Zr4InTe8 (R-3m), neutral Te vacancy (3-fold site), 26-atom cell, from the pure elements by optB88-vdW (remark: doubtful: it includes the strain energy of another functional's geometry) => formation energy 3.01 eV
α-CdP₂, Mg dopant on a Cd site (Mg_Cd), 1 in 8 by DFT-LDA => computed widest gap near the Fermi level 1.278 eV, computed gap between filled and empty levels 1.278 eV [measured: undoped CdP2 (P43212): band gap 2.02 eV (single crystal, 293 K)]
tetragonal Cu₂TiSb (P4/mmm), Ge dopant on a Sb site (Ge_Sb), 1 in 8 by DFT (r2SCAN) => substitution energy -0.31 eV
rhombohedral NbTiC (R3m) by SevenNet-l3i5 (machine-learned potential) => bulk modulus 133 GPa
tetragonal Sn₆Co₄Y (I4̄2m) by MACE-MPA-0 (machine-learned potential) => elastic constant C44 45.60 GPa, Poisson's ratio (Hill average) 0.300, longitudinal speed of sound in a polycrystal 4.440 km/s, transverse speed of sound in a polycrystal 2.373 km/s, elastic Debye temperature 295.5 K
Pt4NiAg (P4/mmm) by EAM (force field) => bulk modulus 196 GPa
YRh2Sn (I4/mmm), (100) surface, 11.1 Å film by DFT (r2SCAN) => density of states within about 0.2 eV of the Fermi level 0.383 states/eV per atom
trigonal Al₂ZnNi₂ (P3̄m1), (0001)-oriented surface, 4.9 Å film by DFT-LDA (remark: doubtful: it includes the strain energy of another functional's geometry) => surface energy 1.85 J/m²
orthorhombic ordered Mg₀.₇₅Zn₀.₂₅O (Imm2), (100)-oriented surface, 7.0 Å film by vdW-DF-C09 => ionization potential 5.11 eV
rhombohedral AgBa₂Si (R3m), (112̄0)-oriented surface, 6.8 Å film by hybrid DFT (HSE06) => work function 2.57 eV
orthorhombic PtIrZr₂Si₂ (Pmn2₁), (100)-oriented surface, 5.8 Å film by DFT (PBEsol) => surface energy 2.60 J/m²
Hf4ZrS8Te2 (P3m1) by optB88-vdW => density of states within about 0.4 eV of the Fermi level 0.240 states/eV per atom
tetragonal ZrSc₂MgO (P4/mmm), neutral Sc vacancy defect (Vac_Sc), 40-atom cell by r2SCAN+SOC => density of states within about 0.4 eV of the Fermi level 0.624 states/eV per atom
triclinic Be₂Ge₂PSbAs₂ (P1) by rSCAN (remark: doubtful: it includes the strain energy of another functional's geometry) => formation energy -0.16 eV per atom
hexagonal InZr₂ (P6₃/mmc) by hybrid DFT (HSE06) => computed band gap 0.00 eV
monoclinic ZnLi₂SiS₄ (C2) by DFT (r2SCAN) => onset of strong absorption (10 per μm) 4.713 eV, reflectance at 589 nm 15.09 %, refractive index at 589 nm 2.270, extinction coefficient at 589 nm 0.000, refractive index at 193 nm 2.425, extinction coefficient at 193 nm 1.661